- ZnSn2Cl6 (space group P2/c, No. 13): r²SCAN+rVV10 volume 27.9 Å³/atom
- Ba3Sc4O9 (space group R-3, No. 148): DFT-r2SCAN volume 14.4 Å³/atom
- UOF4 (space group R3m, No. 160): DFT-r2SCAN volume 16.2 Å³/atom; vs expt.: volume = 15.56 Å³/atom (diffraction)
- Re5Os2B4 (space group R-3m, No. 166): DFT-r2SCAN volume 11.6 Å³/atom
- SmAgSn (space group P63mc, No. 186): DFT-PBE volume 25.0 Å³/atom
- Li4Al5O8 (space group R3m, No. 160): DFT-r2SCAN volume 8.8 Å³/atom
- Hf3Ir3BeSi2 (space group P-62m, No. 189): DFT-r2SCAN volume 15.1 Å³/atom
- KFeCoAs2 (space group I-4m2): DFT-r2SCAN volume 20.8 Å³/atom
- FeNiB2 (space group Pmc21, No. 26): DFT-PBE volume 7.9 Å³/atom
- Na4VO4Cl (space group P-1, No. 2): DFT-PBE volume 15.8 Å³/atom
- BaRh3P3 (space group Fmmm, No. 69): DFT-PBEsol volume 20.5 Å³/atom
- ZrTiBr (space group P-3m1, No. 164): rev-vdW-DF2 volume 21.7 Å³/atom